DFT results

1. C6H12Se2 (P-1, No. 2), at 1.5 GPa: M08-HX theoretical minimum direct energy gap 5.241 eV
2. Na4CdAs2 (R-3m, No. 166), -1.2% biaxial strain in the (0001) plane: DD-RSH-CAM theoretical minimum direct energy gap 1.539 eV
3. C4H4N8 (P21/c, No. 14), at 1.5 GPa: vdW-DF-cx theoretical minimum direct energy gap 2.359 eV
4. Mg3CdZnSeTe4 (Cm, No. 8): evGW0@r2SCAN theoretical minimum direct energy gap 2.797 eV
5. PbHg2ZnTe4 (R3m): rev-vdW-DF2+U (remark: doubtful: the gap is so narrow that the bands may be crossed or inverted) theoretical minimum direct energy gap 0.145 eV
6. BaSnO3 (R-3, No. 148), at 15 GPa: PBEsol theoretical minimum direct energy gap 3.341 eV [measured: BaSnO3 (cubic perovskite, Pm-3m) at ambient pressure: smallest direct gap = 3.1 eV (single crystal, optical transmission)]
7. C8H14O6S2 (P-1, No. 2): HSE06+D3 theoretical minimum direct energy gap 6.191 eV
8. Sb2S3 (P21/m, No. 11): HSE06 theoretical minimum direct energy gap 1.770 eV [measured: Sb2S3 (Pnma): smallest direct gap = 1.72 eV (single crystal, optical absorption)]
9. Pb3MgS4 (Pmm2): HSE06 theoretical minimum direct energy gap 1.024 eV
10. Li5BiO5 (C2/m): HSE06 theoretical minimum direct energy gap 3.708 eV, directionally averaged hole effective mass (harmonic mean) 1.077 m_0
11. Sn4H8N2S2 (C2/c): evGW0@PBEsol theoretical minimum direct energy gap 3.004 eV
12. Pt3NiS8 (R-3m): HSEsol theoretical minimum direct energy gap 0.992 eV
13. RuO4 (C2/c, No. 15): evGW0@PBEsol theoretical minimum direct energy gap 5.282 eV
14. BiGa2AlN4 (I-4, No. 82): SCAN theoretical minimum direct energy gap 1.490 eV
15. K2Cd2STeSe (Cm, No. 8): HSE06 theoretical minimum direct energy gap 2.257 eV
16. Rb5CuAs2 (R-3m, No. 166): HSE12s theoretical minimum direct energy gap 1.338 eV
17. MgLa2SiO6 (R-3, No. 148), -1.2% biaxial strain in the (0001) plane: PBEsol0 theoretical minimum direct energy gap 6.327 eV
18. In2AlBN4 (P-6m2, No. 187): LAK (remark: doubtful: the gap is so narrow that the bands may be crossed or inverted) theoretical minimum direct energy gap 0.384 eV
19. C4H4N2O3 (P-1, No. 2): DD-r2SCANH theoretical minimum direct energy gap 5.485 eV
20. C12H12N2S2 (P-1, No. 2): HSE06+D3 theoretical minimum direct energy gap 3.678 eV
21. CaSnO3 (R-3, No. 148), -3% biaxial strain in the (0001) plane: GLLB-SC theoretical minimum direct energy gap 6.560 eV
22. Y2ScAlN4 (C2/m, No. 12): PBEsol theoretical minimum direct energy gap 1.145 eV
23. C6H4BrAsO2 (P1, No. 1), at 2 GPa: rVV10 theoretical minimum direct energy gap 2.412 eV
24. Ge2SnS2Te (P-3m1, No. 164): TPSSh (remark: doubtful: the gap is so narrow that the bands may be crossed or inverted) theoretical minimum direct energy gap 0.127 eV
25. Cs4ZnCdSb2H2 (Pm, No. 6), -0.5% uniaxial strain along [001]: PBEsol0 theoretical minimum direct energy gap 2.557 eV
26. Be2Si2P3Bi (C2, No. 5): sX-LDA theoretical minimum direct energy gap 0.864 eV, directionally averaged hole effective mass (harmonic mean) 0.333 m_0
27. NaAg2LaP2 (P-3m1, No. 164): vdW-DF2 theoretical minimum direct energy gap 0.481 eV
28. RbLiPbF6 (P312), on the lattice of RbLiGeF6: r2SCAN theoretical minimum direct energy gap 4.411 eV
29. Ba2SrUO6 (Fm-3m, No. 225): LAK theoretical minimum direct energy gap 2.665 eV
30. LiNbFeSn (F-43m, No. 216), -0.5% biaxial strain in the (001) plane: r2SCANh theoretical minimum direct energy gap 1.916 eV
31. Sr3AsClBr2 (P4/mmm, No. 123): LDA theoretical minimum direct energy gap 1.411 eV
32. Pb3Si3N8 (P-6, No. 174), +0.8% biaxial strain in the (0001) plane: HSE06 theoretical minimum direct energy gap 1.226 eV, strain-induced change in total energy 1.314 meV per atom, half-trace of the in-plane stress tensor (compression negative) 2.066 GPa